Simulation summary

r2SCAN+D3(BJ) gives 3R-TaSe2 in R3m (at a pressure of 2 GPa) a volume of 21.2 Å³/atom. When TaSe2 (P63/mmc) at ambient pressure is measured, the volume is 21.67 Å³/atom (diffraction).